Simulation summary

Q: What does GGA-PBE give for In$_4$P$_3$Sb in I$\bar{4}$2m, no. 121?
A: The calculated band gap is 0.26 eV.

Q: What does GGA-PBEsol give for P$_\text{C}$ (site 6 of 6) in TiSiC$_2$ in P3m1, no. 156 (1 in 24) (remark: doubtful: the moment doesn't fit the electron count, so bands are partly filled on this k-mesh)?
A: The net spin moment of the cell is 0.875 μB and the largest spin moment on one atom is 0.080 μB.

Q: What does GGA-PBEsol give for Zr$_\text{Ti}$ (next to 6 N) in Ti$_2$CN in Pmmm, no. 47 (4.17% Zr)?
A: The density of states within about 0.4 eV of the Fermi level is 0.309 states/eV per atom.

Q: What does r2SCAN+rVV10 give for α-aluminum?
A: The volume is 15.8 Å³/atom.
When it is measured, the volume is 16.41 Å³/atom (diffraction).

Q: What does HSE06@PBE give for Bi$_2$O$_2$BrCl in Imma, no. 74?
A: The calculated band gap is 3.23 eV.

Task: estimate the PW91 result for CsKAgSbCl$_6$ in F$\bar{4}$3m, no. 216.
Answer: mean electron mass 0.35 m_e

Q: What does vdW-DF-cx give for a (010) slab of Pd$_4$Au$_3$Ag$_2$In$_3$ in Imm2, no. 44 (12.6 Å film) (remark: doubtful: it includes the strain energy of another functional's geometry)?
A: The surface energy is 1.46 J/m2.

Task: estimate the LDA result for H$_\text{i}^{0}$ in cesium hexachlorostannate in Fm$\bar{3}$m, no. 225 (36-atom cell).
Answer: largest shift of a host atom 0.401 Å

Q: What does GGA-PBE give for Ge$_\text{Al}$ in wurtzite aluminum nitride (under +2.4% of biaxial strain in the (0001) plane, 1 in 36) (remark: doubtful: the moment doesn't fit the electron count, so bands are partly filled on this k-mesh)?
A: The net spin moment of the cell is 0.778 μB and the largest spin moment on one atom is 0.174 μB.

Q: What does revPBE give for a (010) slab of double perovskite MgLa$_2$TiO$_6$ (8.4 Å film) (remark: doubtful: it includes the strain energy of another functional's geometry)?
A: The surface energy is 0.95 J/m2.

Task: estimate the r2SCAN+rVV10 result for a 2D sheet of bismuth sulfide in R$\bar{3}$m, no. 166 (1 layer).
Answer: electron affinity 5.23 eV

Task: estimate the GGA-PBE result for Co$_5$Ag$_2$ in C2/m, no. 12.
Answer: net moment 1.21 μB/atom

Task: estimate the GGA-PBEsol result for a (11$\bar{2}$0) slab of PbSb2O6-type calcium metaantimonate (5.3 Å film).
Answer: ionization energy 7.29 eV

Task: estimate the LDA result for SrNiO$_2$ in Cmcm, no. 63.
Answer: density of states within about 0.2 eV of the Fermi level 0.484 states/eV per atom, spin polarisation near the Fermi level -31.81 % and largest spin moment on one atom 0.317 μB

Task: estimate the GGA-PBEsol result for V$_\text{N}^{0}$ (next to 1 Si) in zinc silicon nitride in R3m, no. 160 (28-atom cell, from the pure elements).
Answer: defect formation energy 1.89 eV

Task: estimate the GGA-PBEsol result for the (100) surface of ZnSiO3 in C2/m (17.6 Å film).
Answer: surface energy 1.71 J/m2

Q: What does GGA-PBEsol give for a (010) slab of ferroelectric sodium nitrite (13.5 Å film)?
A: The surface energy is 0.35 J/m2.

Q: What does GGA-PBEsol give for a (11$\bar{2}$0) slab of Cd$_4$HgS$_5$ in R3m, no. 160 (8.3 Å film)?
A: The surface energy is 0.38 J/m2.

Q: What does r²SCAN give for Sn substituting for Ga (4-fold site) in β-Ga2O3 in C2/m (8.33% Sn)?
A: The lattice constant a is 12.38 Å, the lattice constant b is 3.076 Å, the lattice constant c is 5.936 Å, the mean distance from the doped site to its 4 nearest neighbours is 2.008 Å and the change in volume per atom is 3.468 %.

Q: What does HSE03 give for calcium zirconate in I4/mcm, no. 140?
A: The calculated band gap is 5.09 eV.

Task: estimate the GGA-PBE result for a neutral Al vacancy in In2GaAlN4 in I-4 (32-atom cell, from the pure elements) (remark: doubtful: it includes the strain energy of another functional's geometry).
Answer: defect formation energy 9.20 eV

Task: estimate the optB88-vdW result for YTi$_3$O$_6$ in R3, no. 146 (remark: doubtful: the run may have ended in a false, metastable or unconverged electronic or spin state).
Answer: net moment 0.23 μB/atom

Q: What does PBE+D3 give for the (100) surface of InGaAlAs3 in Imm2 (8.2 Å film) (remark: doubtful: it includes the strain energy of another functional's geometry)?
A: The surface energy is 0.73 J/m2.

Q: What does SevenNet-l3i5 (machine-learned potential) give for InGaSbP in R3m, no. 160 (remark: doubtful: the cell and its end members may not have kept one structure)?
A: The energy of mixing from InGaP2 and InGaSb2 in the R3m structure is -6.282 meV/atom.